Task: estimate the PBEsol result for the (010) surface of MgZnO2 in Pmc21 (16.8 Å film).
Answer: E<sub>vac</sub> − E<sub>CBM</sub> 3.51 eV

Task: estimate the rSCAN result for a Mn dopant on a Zn site (site 4 of 4) in MgZn<sub>4</sub>O<sub>5</sub> (magnesium zinc oxide) in R3m (1 in every 12 substituted) (remark: doubtful).
Answer: calculated widest gap in the density of states around E<sub>F</sub> 0.556 eV
As measured, Mg0.2Zn0.8O (wurtzite, P63mc) has a band gap of 3.58 eV (film, 300 K, UV-Vis transmittance and reflectance).

Q: What does PBE give for the (100) surface of monoclinic ZrO2 in P21/c (15.2 Å film)?
A: The IP is 7.24 eV.

Q: What does HSEsol give for the (11-20) surface of SnSi3 in R3m (4.0 Å film, hydrogen-capped)?
A: The E<sub>vac</sub> − E<sub>CBM</sub> is 2.81 eV.

Q: What does PET-MAD-S 1.6+D3(BJ) (machine-learned potential) give for alpha-MgH<sub>2</sub> (100) (t<sub>film</sub> = 9.0 Å)?
A: The surface energy σ is 0.81 J m⁻².

Task: estimate the PBE result for beta1-NiZn (110) (t<sub>film</sub> = 5.8 Å).
Answer: mean NN distance 2.474 Å, vertical distance between the film's topmost and bottommost nuclei 4.010 Å and minimum nearest-neighbour distance 2.418 Å

Task: estimate the PBE result for ScGaIn<sub>2</sub>O<sub>6</sub> (scandium gallium indium oxide) in R3 (remark: doubtful: it includes the strain energy of another functional's geometry).
Answer: ΔH<sub>f</sub> -2.07 eV atom⁻¹

Task: estimate the LDA result for a 2D sheet of WSSe in R3m (3-layer slab) (remark: doubtful).
Answer: IP 5.84 eV

Q: What does PBEsol give for a (010)-oriented surface of CdHg<sub>2</sub>Te<sub>3</sub> (cadmium mercury telluride) in Imm2 (t<sub>film</sub> = 13.8 Å)?
A: The surface energy σ is 0.19 J m⁻².

Q: What does PBEsol give for In<sub>6</sub>S<sub>7</sub> (indium sulfide) in P2<sub>1</sub>/m?
A: The average distance between In and its 4 nearest neighbours is 2.675 Å.

Q: What does vdW-DF-cx give for an Ag dopant on a Si site in SnSiO<sub>4</sub> in Cmmm (1 in every 4 substituted) (remark: doubtful: the moment doesn't fit the electron count, so bands are partly filled on this k-mesh)?
A: The net spin magnetisation per cell is 0.815 Bohr magnetons and the largest single-site spin moment (m<sub>max</sub>) is 0.242 Bohr magnetons.

Task: estimate the PBE result for PbCdSeTe in R3m (under -0.5% of biaxial strain in the (0001) plane).
Answer: a-axis lattice constant 4.331 Å and c lattice constant 21.46 Å

Task: estimate the PBEsol result for Cd₁₀SSeTe₈ in Pm, #6.
Answer: ΔH<sub>f</sub> -0.40 eV atom⁻¹

Q: What does LDA give for a sheet of BiTaS2Se2 in Cm (1 layer) (remark: doubtful: it includes the strain energy of another functional's geometry)?
A: The ΔH<sub>f</sub> is -0.47 eV atom⁻¹.

Task: estimate the rVV10 result for wurtzite CdSe (10-10) (t<sub>film</sub> = 3.7 Å) (remark: doubtful: it includes the strain energy of another functional's geometry).
Answer: surface energy σ 0.34 J m⁻²

Q: What does PET-OMAD-S (machine-learned potential) give for YSc<sub>2</sub>InN<sub>4</sub> (yttrium scandium indium nitride) in I-4m2?
A: The bulk modulus K is 180 GPa.

Q: What does HSE06@PBE give for a 2D sheet of MoSTe (remark: doubtful)?
A: The E<sub>vac</sub> − E<sub>CBM</sub> is 4.46 eV.

Task: estimate the PBE+D3(BJ) result for the (10-10) surface of SiC in P63/mmc (5.0 Å film) (remark: doubtful: it includes the strain energy of another functional's geometry).
Answer: surface energy σ 3.25 J m⁻²
As measured, SiC (hexagonal, P63mc) has a mean surface energy of 3 J/m².

Q: What does PET-OMat-S (machine-learned potential) give for a neutral P antisite on the Cl site in a sheet of WPCl (36-atom cell, μ<sub>i</sub> = μ<sub>i</sub>(pure element))?
A: The formation energy is 0.84 eV.

Q: What does PBE give for a (010)-oriented slab of Ba<sub>2</sub>AlAs (barium aluminum arsenide) (approximately 8 Å thick, indexed in the ordered unit cell, with Sn on the outermost Al sites)?
A: The mean density of states in a window of roughly ±0.2 eV centred on E<sub>F</sub> is 0.865 states/eV per atom.

Task: estimate the LDA result for the (11-20) surface of TaWN2 in P-6m2 (8.7 Å film).
Answer: work function 4.44 eV

Task: estimate the HSE06@PBE result for a (010)-oriented surface of InGa<sub>2</sub>AlP<sub>4</sub> (indium gallium aluminum phosphide) in Cm (t<sub>film</sub> = 5.9 Å).
Answer: IP 6.07 eV

Q: What does PET-MAD-S 1.6 (machine-learned potential) give for AlInB<sub>4</sub>N<sub>6</sub> in Cm?
A: The mean atomic volume is 9.7 A^3/atom.

Task: estimate the PET-OMAD-S (machine-learned potential) result for Mo3GeSi5 in Cm.
Answer: ΔH<sub>f</sub> -0.53 eV atom⁻¹